DFT results

compound; symmetry; system; theory; result; experiment
CsKUBr₆; F4̄3m; -; PBEsol+SOC; "largest spin moment on one atom 1.645 μB; largest orbital moment on one atom, in size 3.026 μB"; -
CaCu; Pm3̄m; -; PET-OMAD-S (machine-learned potential); "longitudinal speed of sound in a polycrystal 4.164 km/s; transverse speed of sound in a polycrystal 2.268 km/s; elastic Debye temperature 271.5 K"; -
La3FeGaS7; P63; spins ferromagnetic; DFT-PBEsol; energy of formation -1.6 eV per atom; -
MgBi₂O₆; C2/m; -; AM05; volume 14 Å³ per atom; -
TaTiRh2; P4/mmm; -; DFT-PBEsol; volume 15 Å³ per atom; -
CsUTiTe5; Pmma; +2.4% biaxial strain in the (001) plane; AM05; "density of states within about 0.4 eV of the Fermi level 1.008 states/eV per atom; spin polarisation near the Fermi level 63.20 %; largest spin moment on one atom 1.810 μB"; -
AlBN₂; P4̄m2; (110) plane strained biaxially by -1.5%; DFT-PBEsol; volume 8 Å³ per atom; -
Tl₂MnSnTe₄; I4̄2m; -; DFT-r2SCAN; volume 33 Å³ per atom; volume = 31.72 Å³/atom (175 K, diffraction)
MnPtFeSn; F-43m; at 4 GPa; DFT-r2SCAN; net moment 1.3 μB per atom; -
Pd5Cu3; P4/mmm; -; DFT-PBEsol; density of states within about 0.2 eV of the Fermi level 1.123 states/eV per atom; -
Ag₃AuHg₂O₈; P1̄; under uniaxial strain of +2% in the [100] direction; DFT-PBEsol; mean electron mass 1.35 electron masses; -
In₃Ga₃AsSb₅; Pmm2; -; BEEF-vdW; density of states within about 0.4 eV of the Fermi level 0.403 states/eV per atom; -